Cu3Nb4 [P6/mmm]
functional: vdW-DF-cx
N(E) within ~0.2 eV of EF: 0.929 states/eV per atom

ZnPt [P4/nmm]
functional: optB88-vdW
N(E) within ~0.2 eV of EF: 0.381 states/eV per atom
mean Fermi velocity ⟨vF⟩: 6.876 10⁵ m/s

AuPt2Y2 [Immm]
functional: r2SCAN+rVV10
remark: doubtful: the average over energy may be far from the value at the Fermi level itself, and can even change the other way
N(E) within ~0.2 eV of EF: 0.419 states/eV per atom

γ-MoC [P-6m2], (10-10)-plane biaxial strain: +2%
functional: HSE
N(E) within ~0.2 eV of EF: 0.155 states/eV per atom
mean Fermi velocity ⟨vF⟩: 6.102 10⁵ m/s
strain energy: 20.09 meV/atom
average of the two in-plane principal stresses (tension taken as positive): 15.98 GPa

GaTa2C [R3m]
functional: HSE03+SOC
N(E) within ~0.2 eV of EF: 0.327 states/eV per atom
mean Fermi velocity ⟨vF⟩: 5.506 10⁵ m/s

Hf2NbIn [P4/mmm]
functional: GGA-PBEsol
N(E) within ~0.2 eV of EF: 0.921 states/eV per atom
VRH shear modulus G: 48.41 GPa
isotropic Young's modulus in the Voigt–Reuss–Hill (VRH) scheme: 127.8 GPa
elastic tensor component C11: 160.9 GPa
elastic tensor component C12: 113.7 GPa
elastic tensor component C13: 96.73 GPa

Co2TaB2 [I4/mmm]
functional: GGA-PBEsol
N(E) within ~0.2 eV of EF: 0.598 states/eV per atom
VRH shear modulus G: 196.0 GPa
isotropic Young's modulus in the Voigt–Reuss–Hill (VRH) scheme: 487.6 GPa
elastic tensor component C11: 513.1 GPa
elastic tensor component C12: 223.9 GPa
elastic tensor component C13: 207.2 GPa

cubic ReO3
functional: LDA
N(E) within ~0.2 eV of EF: 0.213 states/eV per atom
mean Fermi velocity ⟨vF⟩: 8.908 10⁵ m/s
ħω_p (directional average): 5.814 eV
direction-averaged ρλ: 12.96 10⁻¹⁶ Ω m²
observed: plasma energy 5.5 eV